Within GGA-PBE, LuScTa$_{2}$O$_{8}$ in P2, No. 3 (under biaxial strain of +0.8% in the (001) plane) is found to have a cell length a of 4.959 Å, a length of lattice vector b of 5.822 Å, a cell length c of 5.168 Å, a density of 7.905 g/cm3, an average nearest-neighbor distance of 1.978 Å and a distance from oxygen to the closest atom in its first coordination shell of 1.906 Å.

Within r²SCAN, TaNbP2 in Imm2 (Imm2 order with 33% unlike pairs) is found to have a cell length a of 3.326 Å, a length of lattice vector b of 3.331 Å, a cell length c of 34.33 Å, a density of 8.798 g/cm3 and an average nearest-neighbor distance of 2.532 Å.

Within GGA-PBEsol, monoclinic gadolinium oxide (under biaxial strain of -2.4% in the (001) plane) is found to have a cell length a of 13.66 Å, a length of lattice vector b of 3.458 Å, a cell length c of 8.805 Å, a density of 8.786 g/cm3, an average nearest-neighbor distance of 2.243 Å and a distance from gadolinium to the closest atom in its first coordination shell of 2.186 Å. Experiment gives Gd2O3 (C2/m) a = 14.06, b = 3.572, c = 8.75 Å (powder X-ray diffraction, on the paper's own axes). Experiment gives unstrained Gd2O3 (monoclinic, C2/m) a density of 8220 kg/m³, or 8.22 g/cm³.

WFeCu$_{2}$Sb$_{2}$ in P4mm, No. 99 (+1.5% [110] uniaxial strain) was studied in GGA-PBEsol, where its cell length a equals 3.642 Å, its cell length c equals 7.234 Å, its density equals 10.56 g/cm3, its average nearest-neighbor distance equals 2.563 Å, its distance from copper to the closest atom in its first coordination shell equals 2.494 Å and its longest center-to-vertex distance in the Cu coordination polyhedron equals 2.610 Å.

Within GGA-PBE, BaFe$_{2}$S$_{3}$ in Cmcm, No. 63 (-0.75% [100] uniaxial strain) (remark: doubtful) is found to have a cell length a of 8.689 Å, a length of lattice vector b of 10.76 Å, a cell length c of 5.183 Å, a density of 4.734 g/cm3, an average nearest-neighbor distance of 2.349 Å and a distance from iron to the closest atom in its first coordination shell of 2.168 Å. Experimentally, BaFe2S3 (Cmcm) has a = 8.776, b = 11.225, c = 5.283 Å (295 K, powder X-ray diffraction, on the paper's own axes).

AlGe$_{2}$TaO$_{6}$ in Fm$\bar{3}$m, No. 225 was studied in LDA, where its cell length a equals 7.601 Å, its density equals 6.794 g/cm3 and its average nearest-neighbor distance equals 2.027 Å.

Zn2SnGeO6 in C2/m (+1% uniaxial strain along [001]) was studied in r²SCAN, where its cell length a equals 11.54 Å, its length of lattice vector b equals 3.098 Å, its cell length c equals 6.653 Å, its density equals 6.038 g/cm3, its average nearest-neighbor distance equals 1.914 Å and its distance from germanium to the closest atom in its first coordination shell equals 1.842 Å.

ZrMnAl in Amm2 was studied in GGA-PBE, where its cell length a equals 8.438 Å, its length of lattice vector b equals 5.242 Å and its cell length c equals 8.861 Å.

Within PBE+D3(BJ), PbGa4Te7 in P-3m1 (-4.5% biaxial strain in the (0001) plane) is found to have a cell length a of 3.944 Å, a cell length c of 23.40 Å, a density of 7.267 g/cm3, an average nearest-neighbor distance of 2.810 Å, a distance from tellurium to the closest atom in its first coordination shell of 2.717 Å and a longest center-to-vertex distance in the Te coordination polyhedron of 3.168 Å.

V$_{3}$Se$_{4}$ in C2/m, No. 12 was studied in GGA-PBEsol, where its cell length a equals 13.07 Å, its length of lattice vector b equals 3.342 Å, its cell length c equals 6.093 Å, its density equals 6.484 g/cm3, its average nearest-neighbor distance equals 2.462 Å and its lattice parameter β (conventional cell) equals 115.6 deg. Measurements on V3Se4 (C2/m) find a = 13.247, b = 3.463, c = 6.204 Å (single crystal, single-crystal structure refinement, on the paper's own axes).

Within GGA-PBEsol, HoRu2Ge2 in I4/mmm is found to have a cell length a of 4.209 Å, a cell length c of 9.817 Å, a density of 9.785 g/cm3 and an average nearest-neighbor distance of 2.577 Å. Measurements on it find a = 4.211, c = 9.801 Å (CeAl2Ga2 type).

Sc4MnSi3 in I4/mcm was studied in GGA-PBE, where its cell length a equals 10.35 Å and its cell length c equals 5.167 Å.

LiBiHf$_{2}$O$_{6}$ in P4/mmm, No. 123 was studied in GGA-PBE, where its cell length a equals 4.093 Å, its cell length c equals 8.276 Å, its density equals 8.012 g/cm3 and its average nearest-neighbor distance equals 2.212 Å.

Within r²SCAN, Ag$_{6}$InSn in P4/mmm, No. 123 (under biaxial strain of -4.5% in the (001) plane) is found to have a cell length a of 5.655 Å, a cell length c of 4.502 Å, a density of 10.16 g/cm3, an average nearest-neighbor distance of 2.821 Å, a distance from silver to the closest atom in its first coordination shell of 2.814 Å and a longest center-to-vertex distance in the Ag coordination polyhedron of 3.017 Å.

LuTaO$_{4}$ (lutetium tantalate) in P$\bar{4}$m2, No. 115 (at a pressure of 5 GPa) was studied in r²SCAN, where its cell length a equals 3.529 Å, its cell length c equals 5.262 Å, its density equals 10.64 g/cm3, its average nearest-neighbor distance equals 2.074 Å and its minimum distance from Ta to any other atom equals 2.010 Å. Experimentally, LuTaO4 (phase not stated) at ambient pressure has a density of 9.75 g/cm³.

Within r²SCAN, VSeO$_{4}$ in P2$_{1}$/c, No. 14 (spin-restricted) (remark: doubtful) is found to have a cell length a of 3.926 Å. Measurements on VSeO4 (P21/c) find a = 4.017, b = 9.788, c = 8.001 Å (on the paper's own axes).

Within GGA-PBEsol, SrRuO$_{3}$ (SRO) in I4/mcm, No. 140 (under biaxial strain of +0.75% in the (001) plane) is found to have a cell length a of 5.530 Å, a cell length c of 7.861 Å, a density of 6.540 g/cm3, an average nearest-neighbor distance of 2.088 Å, a distance from strontium to the closest atom in its first coordination shell of 2.540 Å and a longest center-to-vertex distance in the Sr coordination polyhedron of 3.026 Å. As measured, unstrained SrRuO3 (orthorhombic perovskite, Pnma) has a density of 6518 kg/m³.

Ag$_{2}$TaNbO$_{6}$ in R3, No. 146 was studied in GGA-PBE, where its cell length a equals 5.570 Å, its cell length c equals 13.98 Å, its density equals 7.766 g/cm3, its average nearest-neighbor distance equals 2.033 Å, its distance from oxygen to the closest atom in its first coordination shell equals 1.925 Å and its longest center-to-vertex distance in the O coordination polyhedron equals 2.110 Å.

Within GGA-PBE, MgO in Fm-3m (+3% uniaxial strain along [111]) is found to have a cell length a of 4.286 Å, a density of 3.402 g/cm3, an average nearest-neighbor distance of 2.143 Å, a distance from magnesium to the closest atom in its first coordination shell of 2.143 Å, a longest center-to-vertex distance in the Mg coordination polyhedron of 2.143 Å and an average lateral strain of -0.363 %. Experimentally, unstrained MgO (Fm-3m) has a density of 3.58 g/cm³ (Irtran 5). Experimentally, unstrained MgO (fcc, Fm-3m) has a = 4.2 Å.

ilmenite nickel titanate in R$\bar{3}$, No. 148 (+2.4% [1$\bar{1}$00] uniaxial strain) was studied in GGA-PBE, where its cell length a equals 5.145 Å, its cell length c equals 13.74 Å, its density equals 4.974 g/cm3, its average nearest-neighbor distance equals 1.918 Å, its distance from nickel to the closest atom in its first coordination shell equals 2.043 Å and its longest center-to-vertex distance in the Ni coordination polyhedron equals 2.121 Å. As measured, unstrained NiTiO3 (hexagonal, R-3) has a density of 5 g/cm³ (298 K). As measured, unstrained NiTiO3 (ilmenite type, R-3) has a = 5.039, c = 13.811 Å.

Sn$_{3}$Si$_{7}$ in R3m, No. 160 (+1% [11$\bar{2}$0] uniaxial strain) was studied in GGA-PBEsol, where its cell length a equals 4.075 Å, its cell length c equals 49.96 Å, its density equals 3.806 g/cm3, its average nearest-neighbor distance equals 2.414 Å, its distance from tin to the closest atom in its first coordination shell equals 2.539 Å and its longest center-to-vertex distance in the Sn coordination polyhedron equals 2.809 Å.

GaBP$_{2}$ in P3m1, No. 156 was studied in GGA-PBEsol, where its cell length a equals 3.492 Å, its cell length c equals 5.914 Å, its density equals 3.788 g/cm3, its average nearest-neighbor distance equals 2.077 Å, its distance from boron to the closest atom in its first coordination shell equals 1.976 Å and its longest center-to-vertex distance in the B coordination polyhedron equals 2.105 Å.

ZrTa$_{6}$C$_{7}$ in R$\bar{3}$m, No. 166 (under biaxial strain of +1.5% in the (0001) plane) was studied in GGA-PBEsol, where its cell length a equals 3.207 Å, its cell length c equals 53.65 Å, its density equals 13.15 g/cm3, its average nearest-neighbor distance equals 2.241 Å, its distance from carbon to the closest atom in its first coordination shell equals 2.233 Å and its longest center-to-vertex distance in the C coordination polyhedron equals 2.314 Å.

Within rVV10, Mo$_{2}$SeTe$_{3}$ in P3m1, No. 156 (-2% [0001] uniaxial strain) is found to have a cell length a of 3.544 Å, a cell length c of 13.67 Å, a density of 7.300 g/cm3, an average nearest-neighbor distance of 2.703 Å, a distance from selenium to the closest atom in its first coordination shell of 2.601 Å and a longest center-to-vertex distance in the Se coordination polyhedron of 2.601 Å.

PbWS$_{2}$Te$_{2}$ in P3m1, No. 156 was studied in rev-vdW-DF2, where its cell length a equals 3.276 Å, its cell length c equals 15.56 Å, its density equals 8.157 g/cm3 and its average nearest-neighbor distance equals 2.858 Å.

B2 AlRu in Pm-3m (-1% uniaxial strain along [111]) was studied in GGA-PBEsol, where its cell length a equals 2.971 Å, its density equals 8.109 g/cm3, its average nearest-neighbor distance equals 2.552 Å, its distance from ruthenium to the closest atom in its first coordination shell equals 2.552 Å, its longest center-to-vertex distance in the Ru coordination polyhedron equals 2.580 Å and its average lateral strain equals 0.239 %. When unstrained AlRu (Pm-3m) is measured, a = 2.992 Å (diffraction). When unstrained AlRu (CsCl type (B2), Pm-3m) is measured, the density is 7.87 g/cm³ (theoretical density).

VNiSi in F$\bar{4}$3m, No. 216 (under biaxial strain of +1.5% in the (111) plane) was studied in GGA-PBEsol, where its cell length a equals 5.453 Å, its density equals 5.644 g/cm3, its average nearest-neighbor distance equals 2.336 Å, its distance from vanadium to the closest atom in its first coordination shell equals 2.337 Å, its longest center-to-vertex distance in the V coordination polyhedron equals 2.370 Å and its lattice strain Δd/d$_{0}$ of the (111) planes equals -1.167 %.

Ti (titanium) in P6/mmm, No. 191 was studied in GGA-PBE, where its cell length a equals 4.573 Å, its cell length c equals 2.827 Å, its density equals 4.659 g/cm3 and its average nearest-neighbor distance equals 2.702 Å. Experimentally, it has a = 4.625, c = 2.813 Å (ω). Experimentally, Ti (P63/mmc) has a density of 4.5 g/cm³ (298 K).

Within GGA-PBEsol, RuRh$_{3}$Co$_{2}$ in C2/m, No. 12 is found to have a cell length a of 4.539 Å, a length of lattice vector b of 7.833 Å, a cell length c of 4.478 Å, a density of 11.68 g/cm3, an average nearest-neighbor distance of 2.573 Å and a lattice parameter β (conventional cell) of 109.6 deg.

Within GGA-PBEsol, Co$_{2}$NiSi$_{6}$ in P$\bar{3}$m1, No. 164 (under biaxial strain of -2.4% in the (0001) plane) is found to have a cell length a of 3.682 Å, a cell length c of 9.384 Å, a density of 5.200 g/cm3, an average nearest-neighbor distance of 2.270 Å, a distance from nickel to the closest atom in its first coordination shell of 2.288 Å and a longest center-to-vertex distance in the Ni coordination polyhedron of 2.361 Å.

10H-ZnS in P63mc (at 4.5 GPa) was studied in GGA-PBE, where its cell length a equals 3.775 Å, its cell length c equals 30.86 Å, its density equals 4.247 g/cm3, its average nearest-neighbor distance equals 2.312 Å, its distance from zinc to the closest atom in its first coordination shell equals 2.312 Å and its longest center-to-vertex distance in the Zn coordination polyhedron equals 2.317 Å. In the lab, ZnS (phase not stated) at ambient pressure shows a density of 4.04 g/cm³. In the lab, ZnS (wurtzite 10H, P63mc) at ambient pressure shows a = 3.824, c = 31.2 Å.

Within GGA-PBEsol, Sc$_{5}$InN$_{6}$ in P2/m, No. 10 (under biaxial strain of +1.6% in the (001) plane) is found to have a cell length a of 5.596 Å, a length of lattice vector b of 3.237 Å, a cell length c of 7.719 Å, a density of 5.031 g/cm3, an average nearest-neighbor distance of 2.241 Å and a distance from nitrogen to the closest atom in its first coordination shell of 2.206 Å.